DFT results

Task: estimate the PET-OMat-S (machine-learned potential) result for GeNbSi₇W₃ [Cm].
Answer: volume per atom 14.2 Å³ per atom

Q: What does CHGNet 0.3.0 (machine-learned potential) give for orthorhombic MnFePd$_3$Ni$_3$ [Pmmm, no. 47]?
A: The volume per atom is 13.1 Å³ per atom.

Q: What does PBEsol give for monoclinic Na$_5$LiF$_6$ [C2/m, no. 12]?
A: The volume per atom is 11.8 Å³ per atom.

Task: estimate the AM05 result for Ba2TiNbO6 [P4/mmm].
Answer: volume per atom 13.2 Å³ per atom

Task: estimate the PBEsol result for monoclinic In$_2$GaAl$_3$N$_3$As$_3$ [Cm, no. 8].
Answer: volume per atom 17.9 Å³ per atom

Q: What does SevenNet-l3i5 (machine-learned potential) give for rhombohedral Li$_4$TaBiNb$_2$O$_{12}$ [R3, no. 146] (+1.5% uniaxial strain along [0001])?
A: The volume per atom is 11.3 Å³ per atom.

Q: What does PBE give for trigonal ordered Sn$_{0.0625}$Ge$_{0.5625}$Si$_{0.375}$ [P3m1, no. 156] (+0.5% uniaxial strain along [0001])?
A: The volume per atom is 23.2 Å³ per atom.

Q: What does PBE give for trigonal Sc$_2$AlN$_3$ [P$\bar{3}$m1, no. 164]?
A: The volume per atom is 10.5 Å³ per atom.

Task: estimate the WC result for tetragonal FeNi$_3$AgAl$_3$ [P4mm, no. 99].
Answer: volume per atom 12.2 Å³ per atom

Task: estimate the PET-MAD-S 1.6+D3(BJ) (machine-learned potential) result for Mo4SSe7 [P3m1] (-1% biaxial strain in the (0001) plane).
Answer: volume per atom 20.0 Å³ per atom

Q: What does r²SCAN give for monoclinic Mg$_2$Cd$_2$ZnHgTe$_6$ [C2, no. 5] (-1% biaxial strain in the (100) plane)?
A: The volume per atom is 33.3 Å³ per atom.

Q: What does MACE-MPA-0 (machine-learned potential) give for Ag2Ni3Sn2 [C2/m] (-1.2% biaxial strain in the (001) plane)?
A: The volume per atom is 17.5 Å³ per atom.

Task: estimate the PET-MAD-S 1.6+D3(BJ) (machine-learned potential) result for monoclinic InAlO$_3$ [Cc, no. 9] (+1.5% uniaxial strain along [010]).
Answer: volume per atom 14.9 Å³ per atom

Q: What does rev-vdW-DF2 give for rhombohedral Li$_2$Co$_3$F$_8$ [R$\bar{3}$m, no. 166]?
A: The volume per atom is 11.5 Å³ per atom.

Task: estimate the LAK result for tetragonal SnHfO$_4$ [P$\bar{4}$2$_1$m, no. 113].
Answer: volume per atom 12.5 Å³ per atom

Task: estimate the PBE result for Ta2O5 [Pmmn] (+1.5% biaxial strain in the (100) plane).
Answer: volume per atom 14.4 Å³ per atom
As measured, unstrained Ta2O5 (Pmmm) has a volume of 12.73 Å³/atom (diffraction).

Q: What does PET-OMAD-S (machine-learned potential) give for monoclinic Ag$_3$In$_2$CoO$_6$ [C2/m, no. 12]?
A: The volume per atom is 13.2 Å³ per atom.

Q: What does SevenNet-0 (machine-learned potential) give for rhombohedral ScTaC$_2$ [R$\bar{3}$m, no. 166]?
A: The volume per atom is 12.1 Å³ per atom.

Task: estimate the LDA result for C [Fd-3m] (at 9 GPa).
Answer: volume per atom 5.4 Å³ per atom
In the lab, C (Fd-3m) at ambient pressure shows a volume of 5.67 Å³/atom (313 K, diffraction).

Q: What does SevenNet-l3i5 (machine-learned potential) give for Ga3AlO6 [Cm] (-0.5% biaxial strain in the (001) plane)?
A: The volume per atom is 10.5 Å³ per atom.

Task: estimate the PBEsol result for cubic Co$_3$InN [Pm$\bar{3}$m, no. 221] (spins alternating (111) planes).
Answer: volume per atom 10.8 Å³ per atom

Task: estimate the LDA result for cubic HfNF [F$\bar{4}$3m, no. 216] (-1.2% uniaxial strain along [111]).
Answer: volume per atom 10.8 Å³ per atom

Q: What does PBEsol give for hcp Ge [P6$_3$/mmc, no. 194]?
A: The volume per atom is 18.3 Å³ per atom.
Experiment gives Ge (Fd-3m) a volume of 22.63 Å³/atom (diffraction).

Q: What does PBEsol give for rhombohedral Na$_2$NbNO$_6$ [R32, no. 155]?
A: The volume per atom is 14.3 Å³ per atom.